Simulation summary

HSE06, on r2SCAN+rVV10's cells gives Sr3CaSiI4 (C2/m) a pressure derivative of the energy gap calculated with HSE06 of -203 meV per GPa and a dE_g/d(ln V) (HSE06) of 3.64 eV. DFT-PBE gives Ba3Y2Sc2O9 (R-3) a volume of 16 Å^3/atom. DFT (r2SCAN) predicts that orthorhombic CaPbO3 has a formation enthalpy of -1.9 eV per atom. r2SCAN+rVV10 predicts that Ti2AsSe2 (R-3m) has a volume of 20 Å^3/atom. hybrid DFT (HSE06) gives CsNaCoI4 (I-4) a volume of 48 Å^3/atom. DFT-PBE predicts that ScFe2Sn2 (Pbcm) has a magnetic moment of 0.0 μB per atom. r2SCAN+rVV10 gives Na2LiDyCl6 (R3) (remark: 4f levels left out) a calculated E_gap of 5.9 eV. r2SCAN+rVV10 predicts that CuBS2 (P3m1) has a crystal density of 4.02 g cm⁻³, an energy above the convex hull of competing phases of 241 meV per atom and a cohesive energy E_c of 4.35 eV per atom. DFT (r2SCAN) predicts that GdRhBi (P63mc) has a largest local moment of 7.07 μ_B, a magnetisation μ_0M of 0.00 T, a spin polarization ratio at the Fermi energy (absolute value) of 0.0 % and an energy gain of the FM state over the most stable alternative spin configuration of -8 meV per magnetic atom. DFT (r2SCAN) gives Y2Pt3Si (P-1) (spin polarization neglected) a crystal density of 11.37 g cm⁻³, a cohesive energy E_c of 6.25 eV per atom and a DOS at E_F of 0.417 per eV per atom. r2SCAN+rVV10 predicts that BaSrHf2Te6 (Pmn21) has a volume of 33 Å^3/atom. DFT (r2SCAN) predicts that LaYCl6 (P-1) has a formation enthalpy of -2.7 eV per atom. DFT (r2SCAN) predicts that CsRh5ZnP2 (P4/mmm) has a crystal density of 7.62 g cm⁻³, a cohesive energy E_c of 4.46 eV per atom and a DOS at E_F of 0.971 per eV per atom. hybrid DFT (HSE06) gives CuGa2I7 (P1) a calculated E_gap of 2.9 eV. r2SCAN+D4 gives (PHICl)(PHI2) (P1) a formation enthalpy of -0.2 eV per atom. DFT (r2SCAN) gives SrIn2Se4 (I422) a crystal density of 5.06 g cm⁻³, an energy above the convex hull of competing phases of 45 meV per atom and a cohesive energy E_c of 3.56 eV per atom. DFT (r2SCAN) gives NaLiTa2O6 (P-31m) a crystal density of 6.24 g cm⁻³, an energy above the convex hull of competing phases of 109 meV per atom and a cohesive energy E_c of 6.37 eV per atom. DFT-PBE gives TiV2B6 (P6/mmm) a crystal density of 4.91 g cm⁻³, an energy above the convex hull of competing phases of 0 meV per atom, a cohesive energy E_c of 6.80 eV per atom and a DOS at E_F of 0.33 per eV per atom. DFT (r2SCAN) predicts that Ac2CoNpO7 (Imma) has a volume of 15 Å^3/atom. DFT (r2SCAN) gives KFeCoAs2 (I-4m2) a magnetic moment of 0.0 μB per atom. DFT (r2SCAN) predicts that YCuS2 (Pnma) has a crystal density of 4.34 g cm⁻³, an energy above the convex hull of competing phases of -8 meV per atom and a cohesive energy E_c of 5.08 eV per atom. r2SCAN+rVV10 gives CsF3 (R-3m) a volume of 18 Å^3/atom. r2SCAN+U predicts that Li4Fe3TiO8 (C2/m) has a formation enthalpy of -2.2 eV per atom. r2SCAN+rVV10 gives K3W2Cl9 (P63/m) a cohesive energy E_c of 3.85 eV per atom. r2SCAN+rVV10 gives Cs4Sn3I12 (Im-3m) a magnetic moment of 0.0 μB per atom. r2SCAN+U gives Mn2Mo3O8 (P63mc) a magnetic moment of 0.0 μB per atom. r2SCAN+U gives BaYMn2O5 (P4/nmm) a largest local moment of 3.88 μ_B, a magnetisation μ_0M of 0.00 T, a spin polarization ratio at the Fermi energy (absolute value) of 0.0 % and an energy gain of the FM state over the most stable alternative spin configuration of -76 meV per magnetic atom. Experiment gives it an ordered moment of 3.91 μB (for Mn, powder neutron diffraction) and a saturation moment per atom of 0.1056 μB (powder, magnetization). r2SCAN+U gives Rb2CuMnF6 (I4/mmm) a formation enthalpy of -2.7 eV per atom. PBE+U gives MnFeO2(OH)2 (Fdd2) a volume of 9 Å^3/atom. hybrid DFT (HSE06) gives Bi11Sb (P3m1) a calculated E_gap of 0.0 eV. r2SCAN+U gives Na4FeO2F3 (R-3m) a largest local moment of 4.05 μ_B, a magnetisation μ_0M of 0.52 T and an energy gain of the FM state over the most stable alternative spin configuration of 12 meV per magnetic atom. DFT (r2SCAN) gives Y2MgNi3Sb3 (Imm2) (spin polarization neglected) a volume of 20 Å^3/atom.